compound & symmetry & case & method & remark & result & experiment \\
\hline
alpha-Ta2C & P-3m1 & +1.5% biaxial strain in the (11-20) plane & r²SCAN & - & N(E) within ~0.2 eV of E$_F$ 0.233 states/eV per atom; E$_{strain}$ 10.38 meV per atom; average in-plane stress (σ$_{xx}$ + σ$_{yy}$)/2 (tensile > 0) 7.828 GPa & - \\
CaNiO2 & P4/mmm & at 8 GPa & r²SCAN & doubtful: the average over energy may be far from the value at the Fermi level itself, and can even change the other way & N(E) within ~0.2 eV of E$_F$ 0.433 states/eV per atom & - \\
ZrTi$_2$MoN$_4$ & R3m, #160 & - & r²SCAN & doubtful: the average over energy may be far from the value at the Fermi level itself, and can even change the other way & N(E) within ~0.2 eV of E$_F$ 0.440 states/eV per atom & - \\
FeCo$_3$Ag & Cmcm, #63 & - & HSE06 & - & N(E) within ~0.2 eV of E$_F$ 0.313 states/eV per atom; spin polarization around the Fermi energy -37.35 %; maximum site-projected spin moment 3.297 Bohr magnetons & - \\
TiNi$_4$Al$_5$ & P4/mmm, #123 & ε$_{biax}$ = +2% in the (001) plane, all other strains zero & TM & - & N(E) within ~0.2 eV of E$_F$ 0.515 states/eV per atom & - \\
TaMoAsBi & Imm2 & - & r²SCAN & - & N(E) within ~0.2 eV of E$_F$ 0.659 states/eV per atom; average v$_F$ 3.851 10⁵ m/s & - \\
B2 iron monoaluminide & - & - & HSE06 & doubtful: the cells may be in different spin or electronic states, so their differences needn't come from the stated change & N(E) within ~0.2 eV of E$_F$ 0.787 states/eV per atom; spin polarization around the Fermi energy -85.59 %; maximum site-projected spin moment 1.043 Bohr magnetons & ordered moment = 0 μB (for Fe) \\
Mn2P & I4/mcm & - & PBEsol & - & N(E) within ~0.2 eV of E$_F$ 1.199 states/eV per atom & - \\